First-principles data

crystal & symmetry & system & theory & result & experimental value \\
\hline
Cd₃MgS₃Se & No. 156 & under 2 GPa pressure & hybrid DFT (HSE06) & lattice parameter a 4.131 Å; lattice parameter c 13.44 Å; ρ_calc 4.488 g/cc; mean nearest-neighbor separation 2.513 Å; shortest Mg–X distance (X in the first shell) 2.473 Å; first-shell Mg bond distance (max.) 2.554 Å & - \\
YAu5 & F-43m & - & DFT (PBEsol) & lattice parameter a 7.685 Å; ρ_calc 15.71 g/cc; mean nearest-neighbor separation 2.869 Å & - \\
tantalum oxide (Ta₆O) & No. 12 & (001) biaxial strain, ε = -1.2% & DFT (r2SCAN) & lattice parameter a 4.819 Å; cell parameter along the b axis 9.527 Å; lattice parameter c 4.929 Å; ρ_calc 16.25 g/cc; mean nearest-neighbor separation 2.165 Å; shortest Ta–X distance (X in the first shell) 2.055 Å & - \\
ordered ZnS₀.₈Te₀.₂ & No. 82 & - & DFT (r2SCAN) & lattice parameter a 8.743 Å; lattice parameter c 5.533 Å; ρ_calc 4.576 g/cc; mean nearest-neighbor separation 2.366 Å; average bond length from Zn to its 4 closest atoms 2.399 Å & - \\
CuAl2-type diiron boride & - & - & DFT (r2SCAN) & lattice parameter a 5.090 Å; lattice parameter c 4.238 Å; ρ_calc 7.412 g/cc; mean nearest-neighbor separation 2.154 Å & a = 5.109, c = 4.249 Å, density = 7.43 g/cm³ \\
Cr₄Mg intermetallic & No. 2 & - & DFT (r2SCAN) & lattice parameter a 2.847 Å; cell parameter along the b axis 4.888 Å; lattice parameter c 4.890 Å; ρ_calc 6.183 g/cc; mean nearest-neighbor separation 2.489 Å; average bond length from Mg to its 14 closest atoms 2.735 Å & - \\
B3 calcium selenide & - & - & DFT (r2SCAN) & lattice parameter a 6.570 Å; ρ_calc 2.789 g/cc; mean nearest-neighbor separation 2.845 Å; average bond length from Ca to its 4 closest atoms 2.845 Å & CaSe (Fm-3m): density = 3.8 g/cm³ \\
copper zinc silicon sulfide & No. 7 & - & hybrid DFT (HSE06) & lattice parameter a 6.147 Å; cell parameter along the b axis 6.415 Å; lattice parameter c 9.652 Å; ρ_calc 3.944 g/cc; mean nearest-neighbor separation 2.207 Å; β (conventional cell) 129.5 degrees & a = 6.134 Å (synchrotron powder X-ray diffraction, on the paper's own axes); Cu2ZnSiS4 (orthorhombic, Pmn21): density = 3.94 g/cm³ \\
beryllium cadmium zinc sulfide (Be₂CdZn₂S₅) & No. 160 & - & DFT (r2SCAN) & lattice parameter a 3.716 Å; lattice parameter c 46.43 Å; ρ_calc 3.781 g/cc; mean nearest-neighbor separation 2.216 Å; shortest Be–X distance (X in the first shell) 2.074 Å; first-shell Be bond distance (max.) 2.237 Å & - \\
Cd₄Zn₂SeTe₅ & No. 156 & (0001) biaxial strain, ε = -1.5% & hybrid DFT (HSE06) & lattice parameter a 4.423 Å; lattice parameter c 22.30 Å; ρ_calc 5.703 g/cc; mean nearest-neighbor separation 2.688 Å; shortest Cd–X distance (X in the first shell) 2.688 Å; first-shell Cd bond distance (max.) 2.832 Å & - \\
AsP3O4F4 & P1 & - & r2SCAN+D3(BJ) & lattice parameter a 5.249 Å; cell parameter along the b axis 6.387 Å; lattice parameter c 6.622 Å; ρ_calc 2.691 g/cc; mean nearest-neighbor separation 1.631 Å & - \\
B₂NP & No. 26 & - & DFT (r2SCAN) & lattice parameter a 2.885 Å; cell parameter along the b axis 5.031 Å; lattice parameter c 4.784 Å; ρ_calc 3.186 g/cc; mean nearest-neighbor separation 1.698 Å; shortest B–X distance (X in the first shell) 1.605 Å & - \\
beryllium cadmium telluride (BeCd₃Te₄) & No. 121 & - & DFT (r2SCAN) & lattice parameter a 6.336 Å; lattice parameter c 12.58 Å; ρ_calc 5.633 g/cc; mean nearest-neighbor separation 2.610 Å & - \\
Y₃Au₂Zn intermetallic & No. 123 & - & DFT (r2SCAN) & lattice parameter a 3.589 Å; lattice parameter c 10.67 Å; ρ_calc 8.772 g/cc; mean nearest-neighbor separation 3.085 Å; average bond length from Y to its 8 closest atoms 3.099 Å & - \\
B4P3Sb & Amm2 & -0.75% uniaxial strain along [001] & DFT (r2SCAN) & lattice parameter a 3.336 Å; cell parameter along the b axis 6.694 Å; lattice parameter c 9.399 Å; ρ_calc 4.082 g/cc; mean nearest-neighbor separation 1.988 Å; shortest Sb–X distance (X in the first shell) 2.145 Å & - \\
La2PdZnAs2O2 & P-4m2 & +1.6% biaxial strain in the (110) plane & DFT (r2SCAN) & lattice parameter a 4.114 Å; lattice parameter c 9.053 Å; ρ_calc 6.846 g/cc; mean nearest-neighbor separation 2.469 Å; shortest As–X distance (X in the first shell) 2.549 Å; first-shell As bond distance (max.) 2.549 Å & - \\
VMoPtNi intermetallic & No. 47 & - & DFT (r2SCAN) & lattice parameter a 3.597 Å; cell parameter along the b axis 3.777 Å; lattice parameter c 3.956 Å; ρ_calc 12.38 g/cc; mean nearest-neighbor separation 2.608 Å & - \\
potassium sodium phosphide (KNa₂P) & No. 160 & - & DFT (r2SCAN) & lattice parameter a 4.929 Å; lattice parameter c 17.22 Å; ρ_calc 1.596 g/cc; mean nearest-neighbor separation 2.967 Å & - \\
zinc-blende cadmium sulphide & - & (111) biaxial strain, ε = +2% & DFT (r2SCAN) & lattice parameter a 5.927 Å; ρ_calc 4.613 g/cc; mean nearest-neighbor separation 2.557 Å; shortest S–X distance (X in the first shell) 2.557 Å; first-shell S bond distance (max.) 2.571 Å; out-of-plane strain normal to (111) -1.817 % & unstrained CdS (hawleyite, F-43m): density = 4.87 g/cm³ (calculated from X-ray cell); unstrained CdS (zincblende, F-43m): a = 5.835 Å \\
GaIn₄P₄As & No. 119 & under 1 GPa pressure & DFT (r2SCAN) & lattice parameter a 4.115 Å; lattice parameter c 29.25 Å; ρ_calc 4.882 g/cc; mean nearest-neighbor separation 2.506 Å & - \\
indium aluminum arsenide (In₅AlAs₆) & No. 156 & -1.5% axial strain in the [11̄00] direction & DFT (r2SCAN) & lattice parameter a 4.215 Å; lattice parameter c 21.08 Å; ρ_calc 5.323 g/cc; mean nearest-neighbor separation 2.582 Å; shortest In–X distance (X in the first shell) 2.612 Å; first-shell In bond distance (max.) 2.659 Å & - \\
CsCl-type InRh & - & - & DFT (r2SCAN) & lattice parameter a 3.204 Å; ρ_calc 10.99 g/cc; mean nearest-neighbor separation 2.775 Å & a = 3.2 Å (CsCl type (B2)) \\
Ga2PSb & R3m & -1.2% biaxial strain in the (0001) plane & DFT (r2SCAN) & lattice parameter a 4.052 Å; lattice parameter c 40.44 Å; ρ_calc 5.062 g/cc; mean nearest-neighbor separation 2.444 Å; shortest Sb–X distance (X in the first shell) 2.554 Å; first-shell Sb bond distance (max.) 2.651 Å & - \\
hafnium tin sulfide (Hf₂SnS₆) & No. 164 & under 1.5 GPa pressure & HSE06+D3 & lattice parameter a 3.603 Å; lattice parameter c 17.36 Å; ρ_calc 5.682 g/cc; mean nearest-neighbor separation 2.531 Å; shortest S–X distance (X in the first shell) 2.526 Å; first-shell S bond distance (max.) 2.541 Å & - \\
silver diphosphide & No. 14 & - & DFT (r2SCAN) & lattice parameter a 6.212 Å; cell parameter along the b axis 5.084 Å; lattice parameter c 7.843 Å; ρ_calc 4.961 g/cc; mean nearest-neighbor separation 2.298 Å; β (conventional cell) 113.4 degrees & a = 6.217, b = 5.059, c = 7.806 Å (on the paper's own axes), density = 5.01 g/cm³ \\
titanium cobalt germanide (TiCoGe) & No. 189 & (0001) biaxial strain, ε = +1.2% & DFT (PBEsol) & lattice parameter a 6.159 Å; lattice parameter c 3.667 Å; ρ_calc 7.420 g/cc; mean nearest-neighbor separation 2.445 Å; shortest Ti–X distance (X in the first shell) 2.592 Å; first-shell Ti bond distance (max.) 3.174 Å & unstrained TiCoGe (Fe2P type, P-62m): a = 6.222, c = 3.728 Å \\
titanium iridium cobalt germanide (TiIrCoGe) & No. 119 & - & DFT (r2SCAN) & lattice parameter a 3.873 Å; lattice parameter c 7.089 Å; ρ_calc 11.61 g/cc; mean nearest-neighbor separation 2.625 Å; shortest Ti–X distance (X in the first shell) 2.625 Å; first-shell Ti bond distance (max.) 2.739 Å & - \\
HfZrCrMo3 & R3m & - & DFT (r2SCAN) & lattice parameter a 5.314 Å; lattice parameter c 12.72 Å; ρ_calc 9.762 g/cc; mean nearest-neighbor separation 2.762 Å & - \\
strontium nickel fluoride (SrNiF₆) & No. 166 & under 8 GPa pressure & hybrid DFT (HSE06) & lattice parameter a 6.900 Å; lattice parameter c 6.503 Å; ρ_calc 4.837 g/cc; mean nearest-neighbor separation 1.853 Å; shortest Ni–X distance (X in the first shell) 1.748 Å; first-shell Ni bond distance (max.) 1.748 Å & SrNiF6 (R-3m) at ambient pressure: a = 7.074, c = 6.656 Å (diffraction) \\
AlGaAsSb & No. 25 & - & DFT (r2SCAN) & lattice parameter a 4.184 Å; cell parameter along the b axis 4.189 Å; lattice parameter c 5.917 Å; ρ_calc 4.698 g/cc; mean nearest-neighbor separation 2.529 Å; shortest Sb–X distance (X in the first shell) 2.620 Å & - \\
InLaOSe₂ & No. 129 & - & DFT (PBEsol) & lattice parameter a 4.089 Å; lattice parameter c 13.38 Å; ρ_calc 6.350 g/cc; mean nearest-neighbor separation 2.483 Å & - \\
delafossite CuScO₂ & No. 166 & - & hybrid DFT (HSE06) & lattice parameter a 3.223 Å; lattice parameter c 17.05 Å; ρ_calc 4.563 g/cc; mean nearest-neighbor separation 1.903 Å & a = 3.22, c = 17.1 Å (3-layer polytype, powder) \\